DFT results

Compound, Symmetry, Case, Theory, Remark, Result, lab value
SnGeO2, No. 129, -, HSE06@PBE, -, calculated band gap E_g 1.54 eV, -
TiSi3O8, No. 12, -, HSE, -, calculated band gap E_g 3.49 eV, -
Sr4As2O, No. 139, +1.5% uniaxial strain along [110], GGA-PBEsol, doubtful, "orientationally averaged electronic relative permittivity ε_r,∞ 8.633", -
CaSn3Se2S2, No. 123, "+2% biaxial strain in the (001) plane, other dimensions held", PET-OMAD-S (machine-learned potential), -, ΔE vs. the undeformed cell 8.157 meV per atom; mean in-plane normal stress in the tension-positive convention 2.537 GPa, -
Ba2ScTaO6, Pmm2, -1% biaxial strain in the (010) plane, GGA-PBE, -, calculated band gap E_g 1.20 eV, "unstrained Ba2ScTaO6 (Fm-3m): band gap 4.66 eV (powder, diffuse reflectance)"
Sr3CuFe2O6, No. 123, +0.8% biaxial strain in the (001) plane, GGA-PBEsol, -, net magnetization 0.52 μB/atom, -
GeSe2, No. 43, +2.25% biaxial strain in the (001) plane, SevenNet-0 (machine-learned potential), doubtful: it relaxed to a cell whose proportions differ from the given one's by over 8%, volume per atom 36.4 A^3/atom, -
NiAsS3, -, isolated sheet, revPBE, -, IP 5.10 eV, -